First-principles data

Ta<sub>7</sub>N<sub>9</sub> [P-6] by PBE => formation energy -1.09 eV/atom
LaPtBN [P4/nmm] by PBE => volume 14.6 Å³/atom
BaCd<sub>2</sub>Zn<sub>2</sub> [I4/mmm] by PBEsol => phonon-limited resistivity at 300 K 30.4 μΩ cm
KCu<sub>4</sub>S<sub>3</sub> [P6<sub>3</sub>/mmc] by r2SCAN => calculated band gap 0.00 eV; vs experiment: KCu4S3 (P4/mmm): band gap = 0 eV (metallic, no gap)
B2C [Cm] by HSE06 => calculated band gap 3.51 eV
Ca<sub>2</sub>MgNi<sub>2</sub> [P4/mbm] by r2SCAN => calculated band gap 0.00 eV
CsCl-type cesium bromide [Pm-3m] by PBE => density 4.18 g/cm³, energy above competing phases 40 meV/atom, cohesive energy 2.82 eV/atom; vs experiment: density = 4.44 g/cm³ (Tl-activated scintillator), cohesive energy = 139.7 kcal/mol
Heusler Cu2TiIn [Fm-3m] by the RPA on formation and cohesion (on PBEsol's orbitals) => cohesive energy by the RPA 3.47 eV per atom